Simulation summary

Crystal  Symmetry  Case  Theory  Remark  Result  experiment
scheelite-type BaWO4  -  geometry: r2SCAN  DD-RSH-CAM with spin-orbit coupling  -  theoretical minimum direct band gap 8.29 eV  -
ferroelectric LiNbO3  R3c  -  r2SCAN+D4  -  G_iso 69.4 GPa; polycrystalline elastic modulus E 175 GPa; Poisson coefficient ν in the isotropic approximation 0.257; c11 212 GPa; c12 64.3 GPa; c13 71.3 GPa  shear modulus = 68 GPa, Young's modulus = 170 GPa, Poisson's ratio = 0.261 (trigonal, single crystal, 298 K, Hill average of single-crystal constants, adiabatic, ultrasonic pulse), C11 = 192 GPa (trigonal ferroelectric, point group 3m, single crystal, 298 K, impedance spectroscopy resonance), C12 = 55.6 GPa (single crystal, congruent composition), C13 = 75 GPa (single crystal)
MnWO4  P2/c  -  PBE+U  -  spin magnetic moment μS on the manganese atom 4.22 Bohr magnetons  ordered moment = 4.5 μB (wolframite, monoclinic P2/c, for Mn, 9 K, neutron diffraction)
NaH  Fm-3m  -  optB88-vdW  -  lattice parameter along the a axis 4.791 Å  a = 4.879 Å (fcc)
xenotime YPO4  I41/amd  on the r2SCAN structure  r2SCAN0  -  theoretical minimum direct band gap 9.23 eV  optical gap = 8.55 eV (powder, 7 K, exciton peak in VUV luminescence excitation spectrum)
Nd3Ga3Ge2O10S3  P-62c  -  RPBE  -  lattice parameter along the a axis 10.300 Å; cell parameter along the c axis 7.485 Å  a = 10.016, c = 7.337 Å (hexagonal, single crystal)
PdPb2  I4/mcm  -  optB86b-vdW  -  volume per atom 23.6 A^3/atom  volume = 22.95 Å³/atom (diffraction)
sellaite (MgF2)  -  -  RPBE  without LO-TO splitting  ω_max(Γ) 468 cm^-1  highest zone-centre phonon = 515 cm⁻¹ (polarized Raman scattering at room temperature)
spinel ZnCr2O4  -  -  HSE06  -  G_iso 84.1 GPa; polycrystalline elastic modulus E 221 GPa; Poisson coefficient ν in the isotropic approximation 0.316; c11 287 GPa; c12 157 GPa; c13 157 GPa  -
double perovskite La2MgTiO6  -  -  PBE0  -  volume per atom 12.2 A^3/atom  volume = 12.10 Å³/atom (diffraction)
Nb2SnC MAX phase  -  -  BEEF-vdW  -  c33 250 GPa; c44 96.3 GPa; c66 79.0 GPa  -
Magnéli phase V4O7  -  -  rVV10  -  volume per atom 10.3 A^3/atom  volume = 9.82 Å³/atom (diffraction)
GdPt  Pnma  -  HSE06, corrected for spin-orbit coupling  -  ΔEf -1.24 eV per atom  formation enthalpy = -218.6 kJ/mol (powder, direct synthesis calorimetry)
LaOBr  P4/nmm  -  HSE06  -  volume per atom 23.6 A^3/atom  volume = 21.07 Å³/atom (diffraction)
CaMgSiO4 olivine  -  -  r²SCAN  -  G_iso 59.6 GPa; polycrystalline elastic modulus E 152 GPa; Poisson coefficient ν in the isotropic approximation 0.273; c11 157 GPa; c33 234 GPa; c44 64.5 GPa  shear modulus = 55.2 GPa (monticellite (olivine), single crystal, 298 K, isotropic average)
MgFe2O4  Imma  -  HSEsol  of the electrons alone, at long wavelengths  refraction index 2.18; birefringence Δn 0.0737  MgFe2O4 (spinel, Fd-3m): refractive index = 2.35 (at 589 nm)